DFT results

At the optB86b-vdW level, CsSnAs (P63mc, hexagonal) shows a volume of 35.5 A^3/atom.
According to r2SCAN+rVV10, NaTh7 (Fm-3m, cubic) has a bulk modulus B0 of 53 GPa.
At the HSE06 level, Li2MoN2 (P-3m1) shows a calculated bandgap energy of 0.00 eV.
According to r2SCAN+rVV10, Cr3TeI7 (P3m1, trigonal) has a volume of 32.4 A^3/atom.
At the r2SCAN level, Mn3Re2O12 (R-3) shows a formation energy of -1.83 eV atom⁻¹.
At the r2SCAN+rVV10 level, Si2NF5 (P21, monoclinic) shows a bulk modulus B0 of 26 GPa.
According to r2SCAN, CuBeP (F-43m) has a bulk modulus B0 of 123 GPa.
At the r2SCAN+rVV10 level, CsAs4O6Cl (R3m) shows a magnetization M of 0.00 μB per atom.
According to HSE06, BaAu2SiS4 (I222, orthorhombic) has a magnetization M of 0.00 μB per atom.
At the r2SCAN+rVV10 level, RbNaNi2F6 (Amm2, orthorhombic) shows a calculated minimum vertical gap between the valence and conduction bands of 3.27 eV.
At the r2SCAN+rVV10 level, Cs2AgFeBr6 (R-3m, rhombohedral) shows a magnetization M of 0.00 μB per atom.
According to PBE, Cs5GdS4 (R3) has a density ρ of 2.98 g/cc, a decomposition energy ΔEd (compound minus competing phases) of 119 meV atom⁻¹ and a cohesive energy per atom of 3.19 eV atom⁻¹.
According to r2SCAN with independent particles and HSE06's gap, where absorption reaches 1 per μm, Ba2CdO2S (R3m) (gap: HSE06, wavelength: 589, thickness: 500) (remark: by direct transitions alone, 0.07 eV above the indirect gap) has a photon energy at α = 1 × 10⁴ cm⁻¹ of 3.15 eV.
According to r2SCANh, Li3VO4 (I-42m, tetragonal) has a calculated bandgap energy of 5.46 eV. As measured, Li3VO4 (Pmn21) has an optical gap of 3.87 eV (single crystal, UV-visible transmission edge).
According to PBE, α-Bi2O3 (P21/c) has a calculated minimum vertical gap between the valence and conduction bands of 2.52 eV. As measured, Bi2O3 (β, tetragonal, P-421c) has a band gap of 2.58 eV.
At the PBE+U level, FeCr2O7 (C2, monoclinic) shows a density ρ of 3.11 g/cc.
According to HSE06, Cs2Cd(CO3)2 (R-3m, rhombohedral) has a volume of 17.1 A^3/atom.
At the r2SCAN+rVV10 level, Se6BrCl2 (Cm, monoclinic) shows a magnetization M of 0.00 μB per atom.
According to r2SCAN+rVV10, CsNO2 (P3121) has a volume of 19.4 A^3/atom.
According to r2SCAN, LiNbIrGa (F-43m) has a formation energy of -0.67 eV atom⁻¹.
At the r2SCAN+rVV10 level, Mg3Mn2V2O8 (C2/m) shows a volume of 10.0 A^3/atom.
At the PBE level, CsUO3Cl (P21/m) shows a volume of 24.2 A^3/atom. In the lab, it shows a volume of 22.59 Å³/atom (296 K, diffraction).
According to rVV10, IBr2Cl5 (P1, triclinic) has a formation energy of -0.23 eV atom⁻¹.
According to r2SCAN+D4, Ag3Bi2Te3I3 (P31m, trigonal) has a calculated bandgap energy of 1.62 eV.